DFT results

Formula; Symmetry; Case; Theory; Remark; Result; measured
Sc4NbV3Si4; I-42m; -; SevenNet-l3i5 (machine-learned potential); without LO-TO splitting; highest zone-center phonon 372 cm⁻¹; -
AgHg2GaS4; I-42m; -; DFT-LDA; -; "elastic constant C44 25.79 GPa; Poisson's ratio (Hill average) 0.379; longitudinal speed of sound in a polycrystal 3.848 km/s; transverse speed of sound in a polycrystal 1.701 km/s; elastic Debye temperature 202.3 K"; -
La3In2Ga; P-3m1; -0.75% uniaxial deformation along [11-20]; DFT-LDA; -; density of states within about 0.2 eV of the Fermi level 0.670 states/eV per atom; -
Cu3PTe4; P-43m; -; HSE06 hybrid DFT; doubtful: it includes the strain energy of another functional's geometry; formation energy -0.06 eV per atom; -
TiZrNi2; Amm2; on the lattice of ScZrNi2; vdW-DF-cx; -; calculated band gap 0.00 eV; -
Rh2Al2Sn; P-3m1; -; HSE06 hybrid DFT; -; calculated band gap 0.00 eV; -
CuF3 (copper trifluoride); R-3c; +2.4% biaxial strain in (10-10), no Poisson relaxation; r2SCAN meta-GGA; -; "energy relative to the unstrained cell 4.939 meV/atom; mean in-plane stress, positive in tension 2.766 GPa"; -
AlRhF6; R-3; -1.5% uniaxial deformation along [1-100]; r2SCAN meta-GGA; -; "lowest optical phonon at the zone centre (negative if imaginary) 173.9 cm⁻¹; mean electronic relative permittivity 2.701; long-wavelength refractive index (mean over directions) 1.644"; -
Ga2B2N2SbAs; Cm; -; r2SCAN+D4; doubtful: it includes the strain energy of another functional's geometry; formation energy -0.15 eV per atom; -
BiAsSeTe2; P2/m; -; HSE06+D3(BJ); -; electron effective mass 0.09 electron masses; -
RbKAs2F8; C2; -; r2SCAN meta-GGA; -; formation energy -2.56 eV per atom; -
TaNb2Au6; R-3m; under an applied pressure of 4 GPa; DFT (PBEsol); -; density of states within about 0.2 eV of the Fermi level 0.288 states/eV per atom; -
SrCa3F8; Pm-3m; -; optB88-vdW; doubtful: it includes the strain energy of another functional's geometry; energy of mixing from CaF2 and SrF2 in the Fm-3m structure 14.09 meV/atom; -
TiRuAuPt; Pmmm; -; AM05; -; calculated band gap 0.00 eV; -
hexagonal diamond elemental tin; P6_3/mmc; biaxial ε∥ = -0.5%, (0001) plane; WC; without LO-TO splitting; highest zone-center phonon 196 cm⁻¹; unstrained Sn (beta-Sn, body-centred tetragonal, I41/amd): highest zone-centre phonon 125.1 cm⁻¹ (300 K, Raman scattering)
Pd3In2Ge; P6/mmm; -; DFT (PBEsol); without LO-TO splitting; highest zone-center phonon 271 cm⁻¹; -
Sc2CH2; P-3m1; -; r2SCAN+D3(BJ); -; lowest optical phonon at the zone centre (negative if imaginary) 219.8 cm⁻¹; -
Co3PtSi8; Pm-3m; -; r2SCAN-L; doubtful; energy of mixing from CoSi2 and PtSi2 in the Fm-3m structure 5.698 meV/atom; -
AlBNP; Pmm2; -; RPA@r2SCAN; -; formation energy -0.38 eV per atom; -
YVO4; Cmcm; -; r2SCAN meta-GGA; -; calculated smallest direct gap 3.707 eV; YVO4 (I41/amd): band gap 3.8 eV
LaScPt2Zn; I-4m2; biaxial ε∥ = -1.5%, (001) plane; HSE06 hybrid DFT; -; lowest optical phonon at the zone centre (negative if imaginary) 73.74 cm⁻¹; -
Mg2HfTiO6; R3; -1.5% uniaxial deformation along [0001]; r2SCAN meta-GGA; -; volume 10.7 Å³ per atom; -
SrAg2Se2; P-3m1; -; HSE06 hybrid DFT; -; "elastic constant C13 33.05 GPa; elastic constant C33 79.89 GPa; elastic constant C44 17.58 GPa; Poisson's ratio (Hill average) 0.314; longitudinal speed of sound in a polycrystal 3.566 km/s; transverse speed of sound in a polycrystal 1.856 km/s"; -
AgSc2Au; Fm-3m; -; DFT-LDA; -; "density of states within about 0.2 eV of the Fermi level 0.818 states/eV per atom; mean Fermi velocity 3.998 10⁵ m/s"; -